Computed values

Compound & Space group & System & Method & Result & experiment \\
\hline
(11$\bar{1}$)-oriented monoclinic ZrO$_{2}$ surface & - & - & HSE06, as a correction to r²SCAN & ionisation energy by HSE06 7.83 eV; electron affinity by HSE06 2.62 eV & ZrO2 (phase not stated): electron affinity = 2.5 eV \\
CaHfB$_{2}$O$_{6}$ & R$\bar{3}$ & - & HSE & magnetic moment 0.00 μB/atom & - \\
BaCu2GeSe4 & P3121 & - & HSE & computed band gap 1.61 eV & band gap = 1.88 eV (powder) \\
WFeN$_{2}$ & P6$_{3}$/mmc & - & r²SCAN & density 11.33 g/cm³; energy above competing phases -9 meV/atom; cohesive energy 5.95 eV/atom; states at Fermi level 0.34 per eV per atom & - \\
MgMnTi2O6 & R3 & - & HSE & computed band gap 3.40 eV & - \\
CdMg$_{15}$Te$_{8}$S$_{8}$ & C2 & - & HSEsol & computed band gap with spin-orbit coupling 3.05 eV; density 3.34 g/cm³; energy above competing phases 67 meV/atom & - \\
La2Co7 & R-3m & - & r²SCAN & largest atomic moment 1.88 μB; magnetisation 0.81 T; size of the spin polarisation at Fermi level 69 %; lead of parallel spins over the best other order 13 meV per magnetic atom & La2Co7 (P63/mmc): saturation moment per atom = 0.733 μB \\
Ni14ZnSi & I4/mmm & - & r²SCAN & density 8.94 g/cm³; energy above competing phases 25 meV/atom; cohesive energy 4.57 eV/atom; states at Fermi level 1.05 per eV per atom & - \\
Zn2AlO2N & Cmc21 & - & HSE06+D3 & volume 11.1 Å³/atom & - \\
KNb6S8 & P-3 & - & r²SCAN & bulk modulus 101 GPa & - \\
ordered Bi$_{2}$Te$_{1.5}$S$_{1.5}$ & R$\bar{3}$m & - & r²SCAN+rVV10 & bulk modulus 32 GPa & - \\
Hf5Al3C & P63/mcm & - & r²SCAN & shear modulus 83 GPa; Young's modulus 204 GPa & - \\
Ga$_{2}$Sr$_{3}$O$_{6}$ & P2$_{1}$ & neutral O vacancy ($\mathrm{V_{O}}$), at the O-rich extreme & r²SCAN & formation energy 4.19 eV & - \\
Zr9Mo4B & P63/mmc & (10-11) surface & r²SCAN & surface energy 2.15 J/m2 & - \\
Ga$_{4}$HgAs$_{4}$S & R3m & - & the study of doping limits (r²SCAN, against HSE06's band edges) & n-type doping limit below the conduction-band bottom -0.08 eV; p-type doping limit above the valence-band top 0.63 eV & - \\
AgNiLu$_{2}$ & P4/mmm & - & r²SCAN & density 10.83 g/cm³; energy above competing phases 18 meV/atom; cohesive energy 4.41 eV/atom; states at Fermi level 0.62 per eV per atom & - \\